MgCd2SeTe2 [Cm, monoclinic], neutral antisite magnesium on the cadmium sublattice (Mg_Cd) (site 3 of 4), 36-atom cell by DFT-r2SCAN -> computed widest gap in the density of states around E_F 1.593 eV, computed energy gap between occupied and unoccupied states 1.593 eV
Ga8NP7 [R3, rhombohedral] by HISS -> computed widest gap in the density of states around E_F 0.819 eV, computed energy gap between occupied and unoccupied states 0.819 eV
LaY3O6 [R3] by HISS -> computed widest gap in the density of states around E_F 6.576 eV, computed energy gap between occupied and unoccupied states 6.576 eV
WMo2Se4Te2, sulfur on the selenium site (S_Se) (site 2 of 4) in a sheet, 1 in 12 by DFT-HSE06 -> computed widest gap in the density of states around E_F 1.753 eV, computed energy gap between occupied and unoccupied states 1.753 eV
Cu2CdSnS2Se2 [C2, monoclinic] by PBE0+SOC (remark: doubtful) -> computed widest gap in the density of states around E_F 1.611 eV
WMo3SSe7 [P3m1, trigonal], neutral missing selenium atom (v_Se) (site 2 of 7), 36-atom cell by DD-r²SCANH -> computed widest gap in the density of states around E_F 1.050 eV, computed energy gap between occupied and unoccupied states 1.050 eV
β-trilithium tantalate by DFT-HSE06 -> computed widest gap in the density of states around E_F 6.302 eV, computed energy gap between occupied and unoccupied states 6.302 eV [measured: smallest direct gap = 4.85 eV (diffuse reflectance)]
Pb8Sn2Se5Te5 [P1, triclinic] by DFT-HSE06 -> computed widest gap in the density of states around E_F 0.764 eV, computed energy gap between occupied and unoccupied states 0.764 eV
Ag3TaSSe3 [R3m, rhombohedral], neutral missing sulfur atom (v_S), 32-atom cell by DFT-HSE06 -> computed widest gap in the density of states around E_F 2.347 eV, computed energy gap between occupied and unoccupied states 2.347 eV
In2GaAlP4 [Pm], Ge substituting for P (site 3 of 8), 1 in 16 by DFT-HSE06 (remark: doubtful: a missing or small moment may come from starting with too little spin, or none) -> computed widest gap in the density of states around E_F 1.438 eV, net spin magnetization integrated over the cell 0.000 Bohr magnetons, highest spin magnetic moment among all atomic sites 0.000 Bohr magnetons [measured: undoped Al0.25Ga0.25In0.5P (alloy, F-43m): band gap = 2.25 eV (disordered alloy, at direct-indirect crossover composition)]
potassium dichromate(VI) [C2/c, monoclinic], vanadium on the chromium site, 1 in 8 by TASK (remark: doubtful) -> computed widest gap in the density of states around E_F 1.992 eV
Rb2SeCl6 [Fm-3m, cubic] by HISS -> computed widest gap in the density of states around E_F 3.584 eV, computed energy gap between occupied and unoccupied states 3.584 eV